Simulation summary

- hexagonal Ba1 Cu1 Ni1 Si1 (P63mc, #186): PET-OMat-S (machine-learned potential) formation energy -0.33 eV atom⁻¹
- rhombohedral Au1 P1 Sr2 (R3m, #160): LDA (remark: doubtful: it includes the strain energy of another functional's geometry) total energy with respect to the Fm-3m structure 115.6 meV per atom
- tetragonal O8 Sc1 V2 Y1 (I-4, #82): r²SCAN modulus of rigidity (Hill average) 61.06 GPa, Hill-averaged Young's modulus 162.9 GPa, highest zone-center phonon frequency of the computed cell 840.5 cm⁻¹, energy relative to the composition-weighted average of ScVO4 and YVO4 in their I41/a forms 12.09 meV per atom, Poisson's ratio (Voigt–Reuss–Hill average) 0.334, speed of sound (longitudinal, polycrystalline) 7.373 km/s
- orthorhombic Ta2 Ti1 W3 (Amm2, #38): GGA-PBEsol speed of sound (longitudinal, polycrystalline) 4.663 km/s, transverse acoustic velocity v_T in polycrystalline form 2.300 km/s, Θ_D (elastic) 303.4 K
- tetragonal ordered TlCd0.5Zn0.5F3 (P4/mmm, #123), ε_biax = -1.2% in the (001) plane: r²SCAN (remark: doubtful: two programs disagree under PBEsol) lowest ω_opt(Γ) (< 0 if imaginary) -29.31 cm⁻¹
- half-Heusler TiRhBi: PET-OMat-S (machine-learned potential) formation energy -0.48 eV atom⁻¹
- orthorhombic InS (Pnnm): rev-vdW-DF2 (remark: without LO-TO splitting) highest Γ-point phonon frequency 312 cm⁻¹ [measured: highest zone-centre phonon 317.6 cm⁻¹ (single crystal, 300 K, Raman scattering)]
- rhombohedral ordered Mg0.2Hg0.2Zn0.6S (R3m, #160): HSE electron band mass 0.20 m_0
- monoclinic Ge1 Hf1 N4 Sn2 (Cm, #8): r²SCAN calculated minimum direct band gap 1.895 eV
- monoclinic Ge2 Sc1 Y1 (Pm, #6): LDA density of states N(E) averaged over approximately E_F ± 0.4 eV 0.544 states/eV per atom
- orthorhombic Al1 Lu2 Pt2 (Immm, #71): GGA-PBEsol mean atomic volume 19.4 Å3/atom
- tetragonal Al5 Ti3 (P4/mmm, #123), keeping the Ti3Pd5 lattice: r²SCAN average nearest-neighbor distance 2.706 Å, average distance from the Al site to the atoms in its nearest-neighbour shell 2.824 Å
- monoclinic Co2 Ni1 P6 Si3 (C2, #5): GGA-PBEsol density of states N(E) averaged over approximately E_F ± 0.4 eV 0.472 states/eV per atom, modulus of rigidity (Hill average) 36.09 GPa, Hill-averaged Young's modulus 98.43 GPa, highest zone-center phonon frequency of the computed cell 520.3 cm⁻¹, energy relative to the composition-weighted average of NiSiP2 and CoSiP2 in their P-4m2 forms 2.305 meV per atom, Poisson's ratio (Voigt–Reuss–Hill average) 0.364
- monoclinic Pt1 S4 Se2 V2 (C2/m, #12), keeping the PtNb2S4Se2 lattice: rVV10 density of states N(E) averaged over approximately E_F ± 0.2 eV 0.235 states/eV per atom
- Zr2CuSb3 (P-4m2): GGA-PBEsol basal-plane ρ_e-ph at room temperature 32.49 μΩ cm, phonon-limited resistivity along the c axis at room temperature 127.0 μΩ cm, electron-phonon mass enhancement parameter λ 0.454, electron MFP at room temperature 4.968 nm
- orthorhombic Cd1 O4 Sn3 (Pmm2, #25): r2SCAN+rVV10 (remark: without LO-TO splitting) highest Γ-point phonon frequency 522 cm⁻¹
- orthorhombic Nb3 Si4 Ti3 (Amm2, #38): GGA-PBEsol formation energy -0.81 eV atom⁻¹
- cubic Mo1 Nb2 Ru1 (Fm-3m, #225): r²SCAN mean atomic volume 16.2 Å3/atom
- orthorhombic Ag1 In4 Zn3 Zr4 (Imm2, #44): HSE calculated E_g 0.00 eV
- orthorhombic Mo1 Ru7 (Cmm2, #35): PET-OMat-S (machine-learned potential) (remark: without LO-TO splitting) highest Γ-point phonon frequency 239 cm⁻¹
- bcc niobium, +0.75% uniaxial strain parallel to [001]: HSE03+SOC calculated E_g 0.00 eV [measured: unstrained Nb (Im-3m): band gap 0 eV (a metal, no gap)]
- monoclinic ordered Mg0.5Hg0.5Te0.25Se0.75 (Cm, #8): TASK (remark: doubtful) orientationally averaged effective hole mass (harmonic average) 0.417 m_0
- cubic ordered CoSn1.5Si0.5 (Pn-3m, #224): GGA-PBEsol B_0 115 GPa
- rhombohedral S2 Sb2 Se1 (R-3m, #166), under biaxial strain of -2.25% in the (0001) plane, other dimensions fixed: PET-MAD-S 1.6+D3(BJ) (machine-learned potential) lowest ω_opt(Γ) (< 0 if imaginary) 59.67 cm⁻¹
- Ta3In (Pm-3n): GGA-PBEsol mean atomic volume 18.2 Å3/atom
- monoclinic Al2 Cu1 Pd1 Ta2 (C2/m, #12): HSE03 density of states N(E) averaged over approximately E_F ± 0.2 eV 0.515 states/eV per atom
- rhombohedral Bi2 Ge1 Te4 (R-3m, #166): LDA (remark: without LO-TO splitting) highest Γ-point phonon frequency 153 cm⁻¹ [measured: highest zone-centre phonon 152 cm⁻¹ (single crystal, 300 K, Raman scattering)]
- SnO (Pca21): HSE calculated minimum direct band gap 2.787 eV [measured: SnO (P4/nmm): smallest direct gap 2.27 eV]
- BiSeO (I4/mmm): GGA-PBEsol mean atomic volume 20.2 Å3/atom
- AgIrZn2 (I-4m2), on the lattice of MgIrZn2: HSE calculated E_g 0.00 eV
- cubic Be1 Cd3 S4 (P-43m, #215): GGA-PBEsol lowest ω_opt(Γ) (< 0 if imaginary) 55.36 cm⁻¹, direction-averaged lattice contribution to the thermal conductivity at room temperature 7.817 W/m-K, average lattice thermal conductivity of the isotopically pure crystal at room temperature 8.096 W/m-K
- orthorhombic Hf1 Mo3 Nb2 (Amm2, #38), keeping the TiNb2Mo3 lattice: r²SCAN average nearest-neighbor distance 2.693 Å, mean distance between the hafnium site and the 14 closest atoms 2.987 Å